DFT results

crystal, symmetry, functional, elastic constant C44 [GPa], Poisson's ratio (Hill average), longitudinal speed of sound in a polycrystal [km/s], transverse speed of sound in a polycrystal [km/s], elastic Debye temperature [K], lab value
Al5AgSeS7, R3m, PET-OMat-S (machine-learned potential), 26.59, 0.326, 5.945, 3.021, 376.0, -
tetragonal CuPd₉Fe₂, P4/mmm, PET-OMat-S (machine-learned potential), 86.74, 0.325, 4.567, 2.325, 317.1, -
IrCo2CuAl4, R-3m, MACE-MPA-0 (machine-learned potential), 61.34, 0.320, 5.954, 3.063, 439.9, -
rhombohedral V₃W₄, R3̄m, SevenNet-0 (machine-learned potential), 38.39, 0.444, 4.756, 1.505, 206.5, -
tetragonal Ni₂Pt₃Pd₂, I4mm, PET-OMat-S (machine-learned potential), 76.21, 0.368, 4.303, 1.966, 272.6, -
tetragonal CuPt₂Mo, I4/mmm, MACE-MPA-0 (machine-learned potential), 115.5, 0.326, 5.037, 2.558, 350.3, -
trigonal FeSb₂O₆, P3̄1m, PET-OMat-S (machine-learned potential), 33.73, 0.316, 5.493, 2.851, 410.2, -
rhombohedral Hg₃BeS₂Te₂, R3m, GGA-PBEsol, 12.78, 0.361, 3.192, 1.489, 167.3, -
rock salt lanthanum monosulphide, -, HSE, 23.66, 0.291, 5.053, 2.744, 311.3, "Debye temperature = 276 K (calorimetric, low-temperature specific heat)"
trigonal Zn₂Cd₂Se₃Te, P3m1, GGA-PBEsol, 15.53, 0.347, 3.691, 1.788, 200.7, -
rhombohedral CdCa₃O₄, R3̄m, SevenNet-0 (machine-learned potential), 52.19, 0.278, 6.517, 3.614, 497.0, -
trigonal BeCd₂Mg₃Se₆, P3m1, PET-OMat-S (machine-learned potential), 14.67, 0.355, 4.036, 1.914, 215.4, -
hexagonal Fe₃CeB₂, P6/mmm, PET-OMat-S (machine-learned potential), 105.1, 0.283, 6.343, 3.488, 519.9, -
hexagonal close-packed lanthanum metal, -, SevenNet-l3i5 (machine-learned potential), 4.34, 0.407, 2.412, 0.954, 96.35, "La (A3 (hexagonal), P63/mmc): Poisson's ratio = 0.288; La (double hcp (α), P63/mmc): Debye temperature = 142 K (0 K); La (α, P63/mmc): longitudinal speed of sound = 2770 m/s, transverse speed of sound = 1540 m/s, or 1.54 km/s"
LaYLiAl, P4mm, PET-OMat-S (machine-learned potential), 30.75, 0.239, 4.108, 2.405, 266.2, -
HfTi2Cr2N5, R3m, SevenNet-l3i5 (machine-learned potential), 34.39, 0.402, 5.775, 2.343, 370.9, -